DFT results

Task: estimate the PBEsol result for LiLaVAs2 [Pmmm] (+2.4% biaxial strain in the (100) plane).
Answer: mean atomic volume 19.8 A^3/atom

Task: estimate the LDA result for hexagonal zinc(II) selenide (uniaxial [0001] strain of +0.8%).
Answer: mean atomic volume 21.7 A^3/atom
As measured, unstrained ZnSe (P63mc) has a volume of 22.39 Å³/atom (diffraction).